{"compound": "Hf3Sn", "space_group": "Fm-3m, cubic", "method": "PBE", "remark": "without LO-TO splitting", "highest-frequency Γ mode without LO–TO splitting [cm^-1]": 151}
{"compound": "MoSe2", "system": "sheet, +3% biaxial strain in its plane", "method": "PBEsol", "remark": "without LO-TO splitting", "highest-frequency Γ mode without LO–TO splitting [cm^-1]": 347}
{"compound": "Al4N3P", "space_group": "P-43m, cubic", "method": "PET-OMAD-S (machine-learned potential)", "remark": "without LO-TO splitting", "highest-frequency Γ mode without LO–TO splitting [cm^-1]": 568}
{"compound": "MgHgZnTe3", "space_group": "P3m1, trigonal", "system": "biaxial ε_∥ = -1.5%, (0001) plane", "method": "PBE", "remark": "without LO-TO splitting", "highest-frequency Γ mode without LO–TO splitting [cm^-1]": 258}
{"compound": "rock-salt MgS", "space_group": "Fm-3m, cubic", "system": "pressure: 2.5 GPa", "measured": "MgS (Fm-3m) at ambient pressure: highest zone-centre phonon = 240 cm⁻¹ (infrared spectroscopy)", "method": "PBE", "remark": "without LO-TO splitting", "highest-frequency Γ mode without LO–TO splitting [cm^-1]": 248}
{"compound": "W2SeS6O3", "space_group": "Cmmm, orthorhombic", "method": "PET-OMat-S (machine-learned potential)", "remark": "without LO-TO splitting", "highest-frequency Γ mode without LO–TO splitting [cm^-1]": 614}
{"compound": "Sc2AlBi3", "space_group": "P-6m2", "method": "PET-OMat-S (machine-learned potential)", "remark": "doubtful: it relaxed to a cell whose proportions differ from the given one's by over 8%; without LO-TO splitting", "highest-frequency Γ mode without LO–TO splitting [cm^-1]": 217}
{"compound": "CdF2", "space_group": "Pbcn, orthorhombic", "measured": "CdF2 (Fm-3m): highest zone-centre phonon = 315 cm⁻¹ (300 K, Raman scattering)", "method": "PBE", "remark": "without LO-TO splitting", "highest-frequency Γ mode without LO–TO splitting [cm^-1]": 427}
{"compound": "Cd2SSe", "space_group": "R3m", "system": "+1.5% biaxial strain in the (0001) plane", "method": "r2SCAN", "remark": "without LO-TO splitting", "highest-frequency Γ mode without LO–TO splitting [cm^-1]": 259}
{"compound": "rock-salt SnP", "space_group": "Fm-3m, cubic", "system": "under uniaxial strain of +4.5% in the [001] direction, other dimensions fixed", "method": "PBEsol", "remark": "without LO-TO splitting", "highest-frequency Γ mode without LO–TO splitting [cm^-1]": 153}
{"compound": "PtS2", "space_group": "P-3m1, trigonal", "measured": "PtS2 (P-3m1): highest zone-centre phonon = 343 cm⁻¹ (film, Raman)", "method": "PBE+D3(BJ)", "remark": "without LO-TO splitting", "highest-frequency Γ mode without LO–TO splitting [cm^-1]": 330}
{"compound": "W2Ru", "space_group": "P-3m1, trigonal", "method": "r2SCAN", "remark": "without LO-TO splitting", "highest-frequency Γ mode without LO–TO splitting [cm^-1]": 181}
{"compound": "CdHgZn2S4", "space_group": "P3m1, trigonal", "system": "biaxial ε_∥ = -1%, (10-10) plane", "method": "SevenNet-l3i5+D3(BJ) (machine-learned potential)", "remark": "without LO-TO splitting", "highest-frequency Γ mode without LO–TO splitting [cm^-1]": 334}
{"compound": "HfZrN", "space_group": "Cmmm, orthorhombic", "method": "r2SCAN", "remark": "without LO-TO splitting", "highest-frequency Γ mode without LO–TO splitting [cm^-1]": 554}
{"compound": "MgSiAs2", "space_group": "R-3m, rhombohedral", "system": "+3% biaxial strain parallel to (0001), zero out-of-plane strain", "method": "PBEsol", "remark": "without LO-TO splitting", "highest-frequency Γ mode without LO–TO splitting [cm^-1]": 257}
{"compound": "AgCuPdBi", "space_group": "F-43m", "method": "r2SCAN", "remark": "without LO-TO splitting", "highest-frequency Γ mode without LO–TO splitting [cm^-1]": 123}
{"compound": "wurtzite InSb", "system": "-1.5% [1-100] uniaxial strain", "measured": "unstrained InSb (zinc blende, F-43m): highest zone-centre phonon = 180 cm⁻¹ (Raman spectroscopy)", "method": "r2SCAN", "remark": "without LO-TO splitting", "highest-frequency Γ mode without LO–TO splitting [cm^-1]": 178}
{"compound": "cubic BaTiO3", "space_group": "Pm-3m", "system": "-0.5% uniaxial strain along [110]", "measured": "unstrained BaTiO3 (P4mm): highest zone-centre phonon = 519 cm⁻¹ (polycrystal, Raman)", "method": "PBEsol", "remark": "without LO-TO splitting", "highest-frequency Γ mode without LO–TO splitting [cm^-1]": 471}
{"compound": "LiGaS2", "space_group": "R-3m, rhombohedral", "method": "PBEsol", "remark": "without LO-TO splitting", "highest-frequency Γ mode without LO–TO splitting [cm^-1]": 347}
{"compound": "half-Heusler LiZnP", "measured": "highest zone-centre phonon = 363 cm⁻¹ (Raman scattering)", "method": "PBEsol", "remark": "without LO-TO splitting", "highest-frequency Γ mode without LO–TO splitting [cm^-1]": 379}
{"compound": "RhNi2", "space_group": "P-3m1, trigonal", "method": "MACE-MPA-0 (machine-learned potential)", "remark": "without LO-TO splitting", "highest-frequency Γ mode without LO–TO splitting [cm^-1]": 261}
{"compound": "TiO2-II", "system": "-0.8% [001] uniaxial strain", "measured": "unstrained TiO2 (rutile, P42/mnm): highest zone-centre phonon = 826 cm⁻¹ (B2g, highest Raman-active mode)", "method": "Buckingham (force field)", "remark": "without LO-TO splitting", "highest-frequency Γ mode without LO–TO splitting [cm^-1]": 846}
{"compound": "MgZnHf2O6", "space_group": "R3, rhombohedral", "method": "PBEsol", "remark": "without LO-TO splitting", "highest-frequency Γ mode without LO–TO splitting [cm^-1]": 663}
{"compound": "LaYAl2O6", "space_group": "R32, rhombohedral", "method": "SevenNet-0 (machine-learned potential)", "remark": "without LO-TO splitting", "highest-frequency Γ mode without LO–TO splitting [cm^-1]": 728}
{"compound": "3C-GeC", "system": "biaxial ε_∥ = +1%, (001) plane", "method": "PBEsol", "remark": "without LO-TO splitting", "highest-frequency Γ mode without LO–TO splitting [cm^-1]": 651}
{"compound": "ZrGeSi2O8", "space_group": "Pm", "method": "PBEsol", "remark": "without LO-TO splitting", "highest-frequency Γ mode without LO–TO splitting [cm^-1]": 876}
{"compound": "ZrGeO4", "space_group": "Cmmm, orthorhombic", "measured": "ZrGeO4 (I41/a): highest zone-centre phonon = 802 cm⁻¹ (powder, Raman spectroscopy)", "method": "SevenNet-l3i5+D3(BJ) (machine-learned potential)", "remark": "without LO-TO splitting", "highest-frequency Γ mode without LO–TO splitting [cm^-1]": 759}
{"compound": "B2PN", "space_group": "P-4m2", "method": "r2SCAN", "remark": "without LO-TO splitting", "highest-frequency Γ mode without LO–TO splitting [cm^-1]": 922}
{"compound": "KS3Cl", "space_group": "R3m, rhombohedral", "method": "MACE-MPA-0 (machine-learned potential)", "remark": "without LO-TO splitting", "highest-frequency Γ mode without LO–TO splitting [cm^-1]": 475}
{"compound": "cubic V3Si", "system": "pressure: 8 GPa", "method": "r2SCAN", "remark": "without LO-TO splitting", "highest-frequency Γ mode without LO–TO splitting [cm^-1]": 374}
{"compound": "Hf2Nb2VC5", "space_group": "R3m, rhombohedral", "method": "PET-MAD-S 1.6 (machine-learned potential)", "remark": "without LO-TO splitting", "highest-frequency Γ mode without LO–TO splitting [cm^-1]": 681}
{"compound": "TaTiN2", "space_group": "P-6m2, hexagonal", "method": "MACE-MPA-0 (machine-learned potential)", "remark": "without LO-TO splitting", "highest-frequency Γ mode without LO–TO splitting [cm^-1]": 541}